Calculated properties

According to r2SCAN, a chemically disordered alloy of Re$_{0.25}$Hf$_{0.75}$ (#194) (remark: The cell didn't keep the structure that is given, since the atoms of one kind of site moved 0.46 Å together, its atoms lie 0.47 Å (rms) from their sites and it was strained by 11%, so its values are those of a distorted form) has a volume of 19.8 Å³ per atom.
At the r2SCAN level, Cu$_3$AsS$_4$ (#121) shows a volume of 18.1 Å³ per atom. In the lab, Cu3AsS4 (Pmn21) shows a volume of 18.37 Å³/atom (diffraction).
At the r²SCAN+rVV10 level, PdTiSe4 (P2/m) shows a volume of 22.3 Å³ per atom.
According to r2SCAN, wurtzite-derived Zn$_3$WN$_4$ has a volume of 12.2 Å³ per atom.